Computed values

| compound | space group | experimental value | theory | remark | result |
|---|---|---|---|---|---|
| Ti4InSn | P-6m2 | - | r2SCAN meta-GGA | - | density 6.429 g/cm³; mean distance to the nearest neighbour 2.756 Å; lattice constant a 4.730 Å; lattice constant c 5.665 Å; mean distance from the In site to its 11 nearest neighbours 2.941 Å |
| K3RbPbP2 | R3m | - | DFT (PBEsol) | - | density of states within about 0.2 eV of the Fermi level 1.019 states/eV per atom |
| LiBi2NbO6 | P2_1/c | - | r2SCAN+D3(BJ) | - | hole mass (harmonic mean over directions) 0.988 m_e |
| TaIrCu4 | F-43m | - | DFT (PBEsol) | - | volume 12.4 Å³/atom |
| UAsTe | P4/nmm | UAsTe (I4/mmm): saturation moment per atom = 0.43 μB (magnetization) | HSE06 hybrid DFT | - | magnetic moment 0.73 μB/atom |
| BiAs2PSe2Te4 | Pm | - | r2SCAN+rVV10 | doubtful: the gap is so narrow that the bands may be inverted | electron effective mass 0.18 m_e |
| NaIrS2 | P-3m1 | - | DFT-LDA | - | bulk modulus 83 GPa |
| SmInTe2 | R-3m | - | DFT (PBEsol) | - | magnetic moment 1.39 μB/atom |